DFT results

## L12 Ni3Fe
DFT-PBE results
a-axis length: 3.544 Å
experiment: a = 3.545 Å (AuCu3 I type (L1_2))

## hexagonal AlNiY in P-62m
RPBE results
a-axis length: 7.103 Å
lattice constant c: 3.873 Å
experiment: a = 7.04, c = 3.84 Å (ZrNiAl type)

## L12 Cu3Pd
DFT-PBEsol results
a-axis length: 3.654 Å
experiment: a = 3.722 Å (L1_2)

## NaCl-type gadolinium nitride
rVV10 results
a-axis length: 5.012 Å
experiment: a = 4.99 Å (NaCl type)

## Ba2TbNbO6 in I4/m
r²SCAN0 results
a-axis length: 5.946 Å
lattice constant c: 8.472 Å
experiment: a = 5.984, c = 8.482 Å (diffraction)

## orthorhombic GaYBa2Te5 in Cmc2_1
revTPSS results
a-axis length: 4.484 Å
b-axis length: 20.261 Å
lattice constant c: 14.059 Å
experiment: a = 4.441, b = 20.035, c = 14.053 Å (153 K, diffraction, on the paper's own axes)

## orthorhombic NiLa in Cmcm
DFT-r2SCAN results
a-axis length: 3.828 Å
b-axis length: 10.953 Å
lattice constant c: 4.344 Å
experiment: a = 3.907, b = 10.81, c = 4.396 Å (on the paper's own axes)

## trigonal Mn2SrAs2 in P-3m1
BLYP results
a-axis length: 4.319 Å
lattice constant c: 7.372 Å
experiment: a = 4.296, c = 7.3 Å (trigonal CaAl2Si2-type, 300 K, hexagonal setting, powder XRD Rietveld)

## tetragonal silver indium sulfide
revPBE results
a-axis length: 5.998 Å
lattice constant c: 11.594 Å
experiment: a = 5.879, c = 11.204 Å (single crystal, powder X-ray diffraction)

## α-silver gallium oxide
MS2 results
a-axis length: 2.983 Å
lattice constant c: 18.619 Å
experiment: a = 2.991, c = 18.555 Å (3-layer polytype, powder XRD)

## triclinic KSbSe2 in P-1
HSEsol results
a-axis length: 6.413 Å
b-axis length: 6.418 Å
lattice constant c: 12.366 Å
interaxial angle alpha: 98.48 degrees
lattice parameter β: 99.25 degrees
γ: 102.38 degrees

## rock salt magnesium oxide
revPBE results
a-axis length: 4.289 Å
experiment: a = 4.211 Å (diffraction)